Simulation summary

Crystal, Symmetry, Case, Functional, Lattice constant c [Å], Density [g/cm³], Mean distance to the nearest neighbour [Å], Shortest distance from O to its first shell of neighbours [Å], Longest distance from O to its first shell of neighbours [Å], Mean transverse strain [%], experiment
Mn3TeO6, R-3, -1% uniaxial strain along [11-20], PBEsol, 10.74, 5.379, 1.993, 1.952, 2.436, 0.385, "unstrained Mn3TeO6 (Mg3TeO6 type, R-3): density 5.31 g/cm³ (X-ray density); unstrained Mn3TeO6 (R-3): a = 8.867, c = 10.673 Å (293 K, diffraction)"